Q: What does PBE give for TaNb₂N₃ (No. 38) (-2% [100] uniaxial strain)?
A: The maximum first-shell bond length around nitrogen is 2.214 angstrom and the average lateral strain is 0.431 %.

Task: estimate the GW (G₀W₀@PBE) result for In₂SeS (No. 160) (+1.5% isotropic strain within the (0001) plane).
Answer: calculated minimum vertical band gap 0.750 eV

Q: What does PBEsol give for SrMgMn2O5 (Pmmm) (remark: not the ground state; doubtful)?
A: The spin polarization near the Fermi level is 19.76 %.

Q: What does PET-OMat-S (machine-learned potential) give for alpha-PbO2-type SnO₂ (No. 60)?
A: The Voigt–Reuss–Hill shear modulus is 77.32 GPa, the Hill Young's modulus EH is 200.9 GPa, the Poisson's ratio from the Hill-averaged bulk and shear moduli is 0.299, the longitudinal wave velocity of the polycrystalline aggregate is 6.326 km s⁻¹, the polycrystalline transverse sound velocity is 3.386 km s⁻¹ and the Debye temperature ΘD from the average sound velocity is 486.9 K.
In experiments on SnO2 (P42/mnm), the shear modulus is 98 GPa (polycrystal, 293 K), the Young's modulus is 263 GPa (298 K), the Poisson's ratio is 0.29 (298 K) and the longitudinal speed of sound is 6.91 km/s (polycrystal, ultrasonic). In experiments on SnO2 (rutile, P42/mnm), the transverse speed of sound is 3.84 km/s and the Debye temperature is 563 K.